crystal; symmetry; theory; result; observed
Co5MnTi4; P4/mmm; r²SCAN; "CIE L* 77; a* (CIELAB colour) 0.00; b* -4; chroma (C*_ab) 4"; -
SnIn3Mg4; Pmma; r²SCAN; resistivity × MFP, worst axis 12.4 ×10⁻¹⁶ Ω m²; -
Ba2LiRbI6; R3; r2SCAN+rVV10; "mean Bader basin volume V_Bader of Rb 29.1 Å³; mean Bader basin volume V_Bader of Li 4.5 Å³; mean Bader basin volume V_Bader of Ba 30.4 Å³; mean Bader basin volume V_Bader of I 59.6 Å³"; -
A15 SnZr3; -; r²SCAN; "stiffness coefficient c11 198 GPa; stiffness coefficient c12 60.2 GPa; stiffness coefficient c44 37.9 GPa"; -
BiCa8As5; I-4; r2SCAN+rVV10; "EFG tensor eigenvalue V_zz for Bi 13.8 ×10²¹ V/m²; bismuth electric field gradient (EFG) asymmetry parameter 0.00; magnitude of the Bi quadrupole coupling constant 141 MHz; Bi NQR frequency ν_NQR (highest line) 23.5 MHz"; -
InTlFr2F6; Fm-3m; HSE06; calculated band gap 5.41 eV; -
Fe2Cs3Cl9; P-3m1; r2SCAN+U+rVV10; "antiferromagnetic ordering temperature 100 K; molecular-field ordering temperature 218 K; Weiss temperature θ_W -278 K; bandwidth of the spin-wave dispersion 21 meV; maximum magnon velocity 9.0 km/s; lowest magnon velocity 5.8 km/s"; Fe2Cs3Cl9 (P63/mmc): Néel temperature = 5.4 K (roughly, by neutron diffraction, on a powder)
Cd3CaCs4Cl12; Im-3m; r2SCAN+rVV10; "mean Bader basin volume V_Bader of Cs 37.3 Å³; mean Bader basin volume V_Bader of Ca 12.5 Å³; mean Bader basin volume V_Bader of Cd 15.4 Å³; mean Bader basin volume V_Bader of Cl 31.0 Å³"; -
SrMg2Ga2; I4/mmm; r²SCAN; "Im ε_inter at ħω = 0.5 eV 26; Im ε_inter at ħω = 0.75 eV 16; Im ε_inter at ħω = 1 eV 12; Im ε_inter at ħω = 1.25 eV 10; Im ε_inter at ħω = 1.5 eV 20; Im ε_inter at ħω = 2 eV 21"; -
Zn3Ag4Mg2; C2/m; r²SCAN; "hyperbolic bandwidth 0.00 eV; avg. Im ε_inter for λ from 800 to 2500 nm 21"; -
CuAu3; Pm-3m; r²SCAN; "real part of the dielectric constant at a wavelength of 633 nm -9.4; absorptive part ε_2 of the complex permittivity for 633 nm light 5.5"; -
Ru2TaP; Pnma; r²SCAN; V/N 14.0 Å³ per atom; -
Pt3IrGe4; Pm; r²SCAN; "stiffness coefficient c44 83.9 GPa; stiffness coefficient c55 90.4 GPa; stiffness coefficient c66 66.7 GPa; stiffness coefficient c15 2.4 GPa; stiffness coefficient c25 -0.7 GPa; stiffness coefficient c35 0.0 GPa"; -
Zn4Au3Ni2; C2/m; r²SCAN; "mean Bader basin volume V_Bader of Ni 12.3 Å³; mean Bader basin volume V_Bader of Au 19.0 Å³; mean Bader basin volume V_Bader of Zn 11.4 Å³"; -
ZnPd2Ti2; P4/mbm; r²SCAN; "unscreened Drude plasma frequency ħω_p 3.42 eV; unscreened plasma energy (minimum over polarisation directions) 2.62 eV; energy of the lowest-lying plasmon 11.74 eV; plasmonic figure of merit −ε′/ε″ at 633 nm 0.14; solar absorptance of an opaque sample 39 %; T_lum (film thickness 10 nm) 19 %"; -
C17H9Cl2NO3Pb; P-1; r2SCAN+rVV10; "dE_g/dP -212 meV/GPa; calculated dE_g/d ln V 2.54 eV; calculated direct band gap deformation potential ∂E_g,dir/∂ln V 2.47 eV; B 12.0 GPa"; -
MnCoTlSe3; P21/m; r²SCAN; "mean Bader basin volume V_Bader of Tl 30.2 Å³; mean Bader basin volume V_Bader of Co 13.1 Å³; mean Bader basin volume V_Bader of Mn 12.3 Å³; mean Bader basin volume V_Bader of Se 30.9 Å³"; -
Ga2NiPr; Cmmm; r²SCAN; K_0 96 GPa; -
C12H14Cu3I3N4S; P-1; r2SCAN+rVV10; "energy above the convex hull 220 meV/atom; atomization energy per atom 4.51 eV atom⁻¹; crystal density 2.88 g/cc; formation enthalpy with spin-orbit coupling -0.066 eV atom⁻¹"; -
NpSeBr9; P21/m; r2SCAN+rVV10; magnetic moment 0.18 μB per atom; -
Th5CeS6; C2/m; r²SCAN; V/N 23.5 Å³ per atom; -
PdLa6Cl11; C2/m; r2SCAN+rVV10; conduction-band effective mass 1.90 m_0; -
SnMnNa2Se4; I-4; r2SCAN+rVV10; magnetic moment 0.00 μB per atom; -
LiTl2CmCl6; P-1; r2SCAN+rVV10; "mean Bader charge on lithium atoms 0.92 e; mean Bader charge on thallium atoms 0.78 e; Bader partial charge averaged over Cm sites 2.04 e; mean Bader charge on chlorine atoms -0.75 e"; -